DFT results

PET-OMAD-S (machine-learned potential) gives rhombohedral Ba₂AuCu (R3m, #160) a softest optical mode frequency at q = 0 (negative if unstable) of 49.11 cm^-1.
GFN1-xTB (tight binding) gives tetragonal InGa₂Al₃P₆ (P4̄m2, #115) a G_Hill of 34.61 GPa, a Young's modulus E in the Hill approximation of 89.37 GPa, a single-crystal elastic constant C11 of 123.5 GPa, a single-crystal elastic constant C12 of 35.81 GPa, a single-crystal elastic constant C13 of 55.29 GPa and a single-crystal elastic constant C33 of 102.4 GPa.
HSE gives Ti2NbRh3 (P4/mmm) a computed band-gap energy of 0.00 eV.
LDA gives B1 NaBr (strained +3.38% in shear between [110] and [001]) a computed band-gap energy of 3.75 eV. Experimentally, unstrained NaBr (Fm-3m) has a band gap of 7.1 eV.